According to SevenNet-l3i5 (machine-learned potential), monoclinic TiNb2Ta2N5 (space group C2/m) (remark: without LO-TO splitting) has a highest phonon wavenumber at q = 0 (without LO–TO splitting) of 540 1/cm. At the DFT-PBE level, monoclinic PtWHf2Si4 (space group Pm) shows an average distance from the Hf site to its first coordination shell of 2.882 Å. At the GW (G0W0@PBE) level, anatase TiO2 (space group I41/amd) shows a calculated energy band gap of 3.65 eV. When it is measured, the band gap is 3.2 eV (anatase, bulk value). According to MS2, tetragonal Ga3P2As (space group I-4m2) has a calculated energy band gap of 1.67 eV. At the DFT-PBEsol level, monoclinic FeMgK2F6 (space group C2/m) shows a magnetic moment of 0.40 μ_B/atom. At the DFT-PBEsol level, orthorhombic Ti2ZrBa3O9 (space group Cmm2) (at a pressure of 7.5 GPa) shows a longest Ba–X distance (X = first-shell neighbor) of 2.911 Å and a relative volume variation of -4.566 %. At the PET-MAD-S 1.6 (machine-learned potential) level, trigonal Cu6SeS5 (space group P3m1) shows a formation enthalpy of -0.28 eV per atom. According to PET-OMat-S (machine-learned potential), rhombohedral TiBaO3 (space group R3m) (uniaxially strained by -4.5% along [0001]) has an average volume per atom of 13.1 Å^3/atom. Experimentally, unstrained TiBaO3 (R3m) has a volume of 12.83 Å³/atom (diffraction). According to HSE06@PBE, hexagonal GaBaBO3Cl2 (space group P63/m) has a calculated smallest direct gap of 5.866 eV. At the DFT-PBE level, CsLuAg8Sb4 (space group C2/m) shows a density of states within about 0.4 eV of the Fermi energy of 0.243 states/eV per atom. At the MEAM (force field) level, hcp Co (space group P63/mmc) (+1.6% biaxial strain in the (0001) plane, other dimensions held) shows a softest optical mode frequency at q = 0 (negative if unstable) of 156.0 1/cm. At the HSEsol level, a sheet of MoSeTe (+2.4% biaxial strain in its plane) shows a calculated smallest direct gap of 1.685 eV. According to r²SCAN+rVV10, Ba3Sn2TiO9 (space group P4/mmm) has a calculated smallest direct gap of 2.311 eV. At the DFT-PBEsol level, rhombohedral Bi3Sb5 (space group R3m) shows a formation enthalpy of 0.00 eV per atom. According to DFT-PBEsol, cubic Al2BiLaO6 (space group Fm-3m) (lattice fixed to that of LaLuAl2O6) has an electron band mass of 0.24 m_0. According to DFT-PBEsol, trigonal ordered Na0.5Li0.5S (space group P3m1) (under biaxial strain of +0.75% in the (0001) plane) has a calculated smallest direct gap of 1.153 eV.